Simulation summary

crystal	symmetry	case	functional	result	experimental value
Li3AuO3	C2/m, No. 12	-	HSE	atomic volume 11 Å^3/atom	Li3AuO3 (P42/mnm): volume 10.60 Å³/atom (diffraction)
Li2NiAl2O5	Cm	-	r²SCAN	E_form -2.6 eV/atom	-
LiCoF4	P21/c	-	r²SCAN+U fit to orders	width of the magnon spectrum from mapping the energies of magnetic orders onto a spin model 29 meV; Weiss temperature θ from a fit to spin-configuration energies -222 K; magnon speed from a fit to the energies of magnetic configurations 12.0 km/s; T_N^MF (total-energy mapping) 220 K	-
NaClF6	C2/m, No. 12	-	PBE0	atomic volume 16 Å^3/atom	-
Ca2CoVO5	Ima2, No. 46	-	r²SCAN+U	calculated band gap Eg 1.1 eV	-
Ca2FeNbO6	R3, No. 146	-	r²SCAN+U	calculated smallest direct gap 3.14 eV	-
NaFeGaF6	P42nm	-	r²SCAN	atomic volume 12 Å^3/atom	-
NaMn3O6	P1, No. 1	-	r²SCAN	atomic volume 11 Å^3/atom	-
VTcCl6	P31m, No. 157	-	r²SCAN+rVV10	theoretical density 3.18 g/cc; decomposition energy ΔEd (compound minus competing phases) -38 meV atom⁻¹; cohesive energy Ec 3.81 eV/atom	-
Na6O(SO3)(SO4)	R3m	start: r²SCAN	G0W0@r²SCAN	lowest direct Eg^QP (G0W0 from r2SCAN) 6.53 eV; difference between the direct and fundamental band gaps (G0W0 from r2SCAN) 0.01 eV	-
AgZnF4	P21/c, No. 14	-	r²SCAN+rVV10	largest atomic magnetic moment 0.55 μ_B; net magnetization 0.00 T; ferromagnetic stabilization energy relative to the lowest competing magnetic order -5 meV per magnetic atom	-
YbIrAs	P-62m	-	r²SCAN	atomic volume 18 Å^3/atom	-
Li2ZnGe2Si2	I-4	-	HSE	calculated smallest direct gap 1.16 eV	-
Mn2NiAl	Pmma, No. 51	-	r²SCAN+rVV10	theoretical density 6.28 g/cc; decomposition energy ΔEd (compound minus competing phases) 45 meV atom⁻¹; cohesive energy Ec 4.19 eV/atom; density of states at the Fermi level 0.55 per eV per atom	-
La2O2(OH)F	P1, No. 1	-	r²SCAN+rVV10	net magnetization 0.0 μB per atom	-
CaZn2Sb2	P-3m1	-	HSE	calculated band gap Eg 0.5 eV	band gap 0.26 eV (polycrystal, thermal gap from the Seebeck maximum)
SrCo2TeO6	P-31c, No. 163	-	r²SCAN+U	E_form -1.8 eV/atom	-
BaMgSi	P21/m, No. 11	-	HSE	calculated band gap Eg 0.3 eV	-
K5V10O4F17	Cmm2	-	r²SCAN+U	largest atomic magnetic moment 2.25 μ_B; net magnetization 0.00 T; ferromagnetic stabilization energy relative to the lowest competing magnetic order -146 meV per magnetic atom	-
Cs2PdI2Br4	I4/mmm, No. 139	compare: structure	RPBE against the same structure	RPBE energy above the lower-energy polymorph in the attempt's report 9 meV atom⁻¹	-
La4Co4O11	Pm, No. 6	-	r²SCAN	net magnetization 0.0 μB per atom	-
CaPa2As4	I-42d, No. 122	-	r²SCAN	theoretical density 8.26 g/cc; decomposition energy ΔEd (compound minus competing phases) 38 meV atom⁻¹; cohesive energy Ec 4.98 eV/atom	-
Sr2NiTaO6	C2/c, No. 15	-	HSE	Heyd–Scuseria–Ernzerhof (HSE06) energy gap Eg 1.70 eV	-
Sr2PCl	R-3m, No. 166	-	evGW0 from PBE	lowest direct quasiparticle bandgap at the evGW₀ level 2.86 eV	-